Computed values

[GLLB-SC] hexagonal WMoSe₄ (P-6m2), -1.2% biaxial strain parallel to (0001): computed lowest direct bandgap = 1.800 eV; vs experimental value: unstrained WMoSe4 (alloy, P63/mmc): smallest direct gap 1.6 eV (80 K, reflectance)
[TPSS] SrCaTi2O6 (P4/mmm) (remark: doubtful: it includes the strain energy of another functional's geometry): formation energy = -3.2 eV atom⁻¹
[SCAN] orthorhombic TiVO₄ (Imm2): net magnetic moment μ = 0.2 Bohr magnetons per atom
[MACE-MPA-0+D3(BJ) (machine-learned potential)] tetragonal Cu₂ZnO₄ (I4₁/amd), -1.5% biaxial strain parallel to (100): strain energy = 2.616 meV/atom, mean in-plane normal stress in the tension-positive convention = -2.446 GPa